Simulation summary

crystal & space group & case & theory & remark & result & measured \\
\hline
6H hexagonal perovskite barium germanate & - & - & r2SCAN & - & heat of formation -2.38 eV per atom & - \\
Nb4HTe2 & P-4m2, No. 115 & - & r²SCAN+rVV10 & - & heat of formation -0.33 eV per atom & - \\
SrZn2Sn2 & I4/mmm, No. 139 & - & PBEsol & - & volume 23.6 Å3/atom & - \\
Sc2SnI2 & R-3m, No. 166 & - & PBEsol with the coupling to phonons & - & electronic heat capacity coefficient γ_el 4.42 mJ/(mol K²) & - \\
La2EuAl2O7 & I4/mmm & - & r2SCAN & the magnetic order is undecided & maximum local magnetic moment 6.71 μ_B; μ_0M_s 0.55 T; unsigned degree of spin polarisation at E_F 88 %; min(E_non-FM) − E_FM 0.0 meV per magnetic atom & - \\
CsVO3 & Pbcm & - & r2SCAN & without LO-TO splitting & highest phonon wavenumber at q = 0 (without LO–TO splitting) 986 cm⁻¹ & - \\
diyttrium carbide & R-3m, No. 166 & - & PBEsol & - & volumetric mass density 4.71 g/cm^3; electronic DOS g(E_F) 0.63 per eV per atom & - \\
cadmium iodate & P21, No. 4 & - & PBEsol & - & heat of formation -0.59 eV per atom & - \\
calcium silicon nitride & Pca21, No. 29 & gap: G0W0 & G₀W₀@r²SCAN & - & minimum vertical gap from one-shot GW before the excitonic correction 6.04 eV & - \\
UTc2 & R-3m, No. 166 & - & r2SCAN & - & magnetization M 0.43 Bohr magnetons per atom & - \\
Y2PI2 & P-3m1, No. 164 & - & r²SCAN+rVV10 & - & calculated band gap 0.00 eV & - \\
ThMo2SiC & Cmcm, No. 63 & - & r²SCAN, for the best-conducting or the mean polarisation & - & E_pl of the lowest plasmon mode (best-conducting or average polarization) 16.67 eV & - \\
zirconium germanate & I41/amd, No. 141 & - & r2SCAN & - & magnetization M 0.00 Bohr magnetons per atom & - \\
SrGa2As2 & R-3m, No. 166 & - & r2SCAN & - & volumetric mass density 5.12 g/cm^3; energy relative to competing phases 11 meV/atom; cohesive energy per atom 3.42 eV per atom; electronic DOS g(E_F) 0.00 per eV per atom & SrGa2As2 (monoclinic, P2/m): density 5.175 g/cm³ (200 K, X-ray density) \\
NaSiON & Pnma, No. 62 & - & a learned potential, which relaxed it where DFT didn't & - & V (MLIP-relaxed) 11.27 Å3/atom; formation energy (MLIP relaxation, no DFT) -1.872 eV per atom; ML-predicted energy above hull at the ML-relaxed geometry 89 meV/atom & - \\
Cs2As3 & Fmmm, No. 69 & - & HSE06 & - & calculated band gap 0.91 eV & - \\
NbSiSb & P4/nmm, No. 129 & - & vdW-DF-cx & - & magnetization M 0.00 Bohr magnetons per atom & - \\
RuSb & Pnma, No. 62 & - & r2SCAN & - & volume 18.5 Å3/atom & volume 18.15 Å³/atom (diffraction) \\
NaLi3B4O8 & P1 & - & HSE06 & - & calculated band gap 6.79 eV & - \\
VMoC2 & P63/mmc, No. 194 & - & r2SCAN & - & magnetization M 0.00 Bohr magnetons per atom & - \\
Zr3InN & Pm-3m & - & r2SCAN & - & heat of formation -0.96 eV per atom & - \\
Pt2ZnGa & P4/mmm, No. 123 & - & anisotropic Eliashberg theory in r²SCAN & - & anisotropic Eliashberg T_c (r2SCAN) 1.4 K & - \\
potassium plumbite & P-1, No. 2 & - & derived from HSE06 and from r²SCAN's bands fitted to HSE06's (with spin-orbit coupling) & - & calculated band gap in the presence of spin-orbit coupling 2.72 eV & - \\
MgBeF4 & Cmcm, No. 63 & - & r²SCAN+rVV10 & - & volumetric mass density 2.93 g/cm^3; cohesive energy per atom 5.21 eV per atom & - \\